First-principles data

Crystal	Space group	System	Functional	Remark	Result	expt.
MgAl3B8	Pmmm	+1.2% biaxial strain in the (001) plane	DFT-PBE	-	N(E) within ~0.4 eV of E<sub>F</sub> 0.112 states/eV per atom; strain energy E<sub>s</sub> 3.559 meV/atom; average in-plane stress (tensile positive) 5.399 GPa	-
Ti<sub>7</sub>Nb intermetallic	Im-3m	-	PW91	-	N(E) within ~0.2 eV of E<sub>F</sub> 2.160 states/eV per atom	-
ScNi<sub>3</sub> intermetallic	Pm-3m	-	DFT (LDA)	-	mean atomic volume 11.7 Å3/atom	-
WNb<sub>3</sub>S<sub>4</sub>Se<sub>4</sub>	-	2D form, +1% in-plane uniaxial strain perpendicular to the shortest lattice vector	DFT-PBE	doubtful	work function φ 5.49 eV	-
Ga<sub>5</sub>AlN<sub>6</sub> (gallium aluminum nitride)	P3m1	-	DFT-PBE	-	mean atomic volume 11.6 Å3/atom	-
2H-tungsten telluride	-	-	rev-vdW-DF2	-	incompressibility 40 GPa	-
ordered Sc<sub>0.5</sub>Al<sub>0.5</sub>N	P3m1	-	DFT-PBE	without LO-TO splitting	top zone-centre optical mode 654 cm⁻¹	-
potassium magnesium trifluoride fluoroperovskite	-	(110) plane strained biaxially by +1%, remaining dimensions unchanged	GW (G0W0 from PBE)	-	calculated band gap 10.94 eV	-
V<sub>3</sub>Al<sub>2</sub>N (vanadium aluminum nitride)	P4<sub>1</sub>32	-	revPBE	-	N(E) within ~0.4 eV of E<sub>F</sub> 0.607 states/eV per atom	-
Pb3Si5	Pmm2	-2% biaxial strain in the (001) plane	DFT-r2SCAN	-	unit-cell parameter a 3.976 Å; b-axis lattice constant 4.159 Å; lattice constant c 12.80 Å; calculated density 5.978 g/cm3; mean distance to the closest neighbouring atom 2.483 Å; smallest first-neighbour distance of silicon 2.366 Å	-
Fe<sub>2</sub>Ni<sub>3</sub> intermetallic	P-3m1	(0001) plane strained biaxially by -1.5%	DFT-PBE	-	magnetization M 1.39 Bohr magnetons per atom	unstrained Fe0.4Ni0.6 (alloy, Fm-3m): saturation moment per atom 1.5 μB (magnetisation)
ZnSnPAs	Pmm2	-0.5% uniaxial strain along [010]	PET-OMat-S (machine-learned potential)	-	mean atomic volume 24.7 Å3/atom	-
4H-zinc sulphide	-	initially P63mc, polymorph 1	DFT (LDA)	-	mean atomic volume 19.0 Å3/atom	volume 19.81 Å³/atom (4-layer polytype, diffraction)
Co<sub>3</sub>PdGe<sub>2</sub>Si<sub>2</sub>	Pm	-	DFT-r2SCAN	-	N(E) within ~0.2 eV of E<sub>F</sub> 0.316 states/eV per atom	-
fluorite calcium fluoride	-	under +4.5% shear between [001] and [110]	DFT-r2SCAN	-	effective mass of electrons 0.56 m₀	-
Ga<sub>3</sub>V<sub>3</sub>N<sub>8</sub> (gallium vanadium nitride)	P-6	-1.5% axial strain in the [0001] direction	MACE-MPA-0 (machine-learned potential)	-	strain energy E<sub>s</sub> 1.725 meV/atom; uniaxial stress (+ tensile, − compressive) -2.744 GPa	-
ordered Sn<sub>0.75</sub>Si<sub>0.25</sub>O<sub>2</sub>	P2/m	P = 10 GPa	DFT-PBEsol	-	mean atomic volume 10.6 Å3/atom	-
FeRhNi<sub>2</sub> intermetallic	Fm-3m	-	MACE-MPA-0 (machine-learned potential)	-	enthalpy of formation 0.08 eV atom⁻¹	-
211 MAX phase AlZr<sub>2</sub>C	-	-	DFT-PBEsol	-	N(E) within ~0.2 eV of E<sub>F</sub> 0.333 states/eV per atom	-
HfTiO4	P4/mmm	-	r2SCAN+D3(BJ)-ATM	-	enthalpy of formation -3.38 eV atom⁻¹	HfTiO4 (orthorhombic alpha-PbO2 type, disordered, Pbcn): formation enthalpy -2034 kJ/mol, or -3.513 eV/atom (powder, 298 K, oxide-melt solution calorimetry with tabulated oxide enthalpies)
NbP (niobium phosphide)	P-6m2	-	DFT-PBEsol	-	C33 414.1 GPa; C44 199.7 GPa	-
Zn<sub>3</sub>S<sub>2</sub>Se	P3m1	(0001) plane strained biaxially by +4.5%, remaining dimensions unchanged	optB88-vdW	-	effective mass of electrons 0.12 m₀	-
MnCo	P-6m2	-	DFT-r2SCAN	without LO-TO splitting	top zone-centre optical mode 318 cm⁻¹	-
ordered TiGa<sub>0.5</sub>Al<sub>0.5</sub>	P4/mmm	(001) plane strained biaxially by +0.75%	DFT-r2SCAN	-	N(E) within ~0.2 eV of E<sub>F</sub> 0.719 states/eV per atom; strain energy E<sub>s</sub> 0.843 meV/atom; average in-plane stress (tensile positive) 1.476 GPa	-